When Pd₂CoGe₈ (space group P1̄, no. 2) is calculated with r²SCAN+rVV10, the DOS within ~0.4 eV of EF is 0.368 states/eV per atom. We ran DFT-r2SCAN on KRbCl4F2 (space group P4/mmm) and found that its effective mass of electrons is 0.56 m0. When the GaNiZr₄(100) surface (space group I422, no. 97) (thickness t = 10.0 Å) is calculated with DFT-r2SCAN, the DOS within ~0.2 eV of EF is 1.164 states/eV per atom. We ran r²SCAN+D3(BJ) on BaAgAuF12 (space group Pmm2) and found that its formation enthalpy is -1.6 eV per atom. We ran HSEsol on an O dopant on a S site in GaAuS₂ (space group R3̄m, no. 166) (1 out of 14) and found that its calculated maximum gap around the Fermi energy is 1.452 eV and its calculated energy gap between occupied and unoccupied states is 1.452 eV. We ran DFT-HSE06 on an Al dopant on a Ga site in Ga₃IrY₂ (space group P6₃/mmc, no. 194) (1 out of 18) (remark: doubtful: it includes the strain energy of another functional's geometry) and found that its ΔE_sub is -0.1 eV. We ran DFT-PBEsol on a (0001) film of Co2Si3 (about 9 Å thick, with Al for the outermost Si) and found that its work function φ is 3.9 eV. We ran DFT-PBEsol on LaTeCl (space group P4/nmm, no. 129) and found that its cell length a is 4.477 Å, its cell length c is 8.203 Å, its density ρ is 6.100 g cm⁻³, its mean NN distance is 3.074 Å and its average distance from La to its 9 nearest neighbors is 3.163 Å. In experiments on it, a = 4.517, c = 8.274 Å (X-ray diffraction). We ran DFT-PBEsol on a neutral Ge-site vacancy in Mn₃Ta₂Ge (space group P6₃/mmc, no. 194) (36 atoms per supercell, pure elements as reference) and found that its defect formation energy is 3.6 eV. We ran DFT-HSE06 on the ZnO(100) surface (space group Pnma, no. 62) (thickness t = 8.5 Å) and found that its surface formation energy is 0.7 J/m2. We ran rVV10 on In2S3 (space group Cm) and found that its harmonic mean of the directional hole effective masses is 0.706 m0. When the Sn₆CuAu₃Ni₂(112̄0) surface (space group P3̄1m, no. 162) (thickness t = 3.6 Å) is calculated with DFT-PBEsol, the surface formation energy is 0.8 J/m2. When SnGe3Te4 (space group Pm) is calculated with r²SCAN+rVV10, the calculated maximum gap around the Fermi energy is 0.413 eV and the calculated energy gap between occupied and unoccupied states is 0.413 eV. We ran DFT-PBEsol on Au substituting for Pd (next to 2 In and 10 Pd) in Pd5In (space group R32) (1 in 20) and found that its ΔE_sub is 0.0 eV. When a F dopant on an O site in PdRb₂O₂ (space group Immm, no. 71) (1 out of 14) is calculated with DFT-HSE06, the ΔE_sub is -0.9 eV. When a (10-10) film of AgTl2VCl6 (about 12 Å thick (on the ordered crystal's own axes), with F for the outermost Cl) is calculated with DFT-PBEsol, the DOS within ~0.2 eV of EF is 0.540 states/eV per atom, the spin polarisation in the vicinity of the Fermi level is 100 % and the largest local spin magnetic moment μ_spin is 1.478 Bohr magnetons.